Calculated properties

elemental selenium in P3_221, #154
functional: rVV10
average volume per atom: 29 Å3/atom
lab value: Se (P21/c): volume = 29.81 Å³/atom (299 K, diffraction)